First-principles data

| Crystal | Space group | experimental value | Theory | Remark | Volume [Å³ per atom] |
|---|---|---|---|---|---|
| Ni2GeSi | P2_1/m, No. 11 | - | MACE-MPA-0 (machine-learned potential) | - | 12.9 |
| Sn2SiGeO8 | Pmmm, No. 47 | - | BLYP | - | 11.5 |
| FeGe2TaO6 | Fm-3m | - | SevenNet-l3i5 (machine-learned potential) | - | 12.2 |
| Ca3Au | Pnma | volume = 33.03 Å³/atom (diffraction) | PBEsol | - | 31.5 |
| SmPtSi3 | Fmm2 | - | PBE | doubtful: the pseudopotential, basis or grid may have caused an error | 18.0 |
| B2 CoFe | Pm-3m, No. 221 | volume = 11.66 Å³/atom (diffraction) | WC | - | 11.2 |
| AuCd | R-3m | AuCd (Pm-3m): volume = 18.30 Å³/atom (diffraction) | PBEsol | - | 18.3 |
| K2Zn6O7 | P42/mnm | K2Zn6O7 (P42nm): volume = 13.20 Å³/atom (diffraction) | PBEsol | - | 13.0 |
| Mg3Cd | P6_3/mmc, No. 194 | - | PBEsol | - | 21.1 |
| Li2Ge2TaNbO10 | P21/m | - | SevenNet-l3i5 (machine-learned potential) | - | 12.7 |
| GaAlAsSb | P3m1, No. 156 | - | PBE | - | 26.7 |
| NiAs-type SnCu | P63/mmc | volume = 19.33 Å³/atom (diffraction) | r²SCAN | - | 18.6 |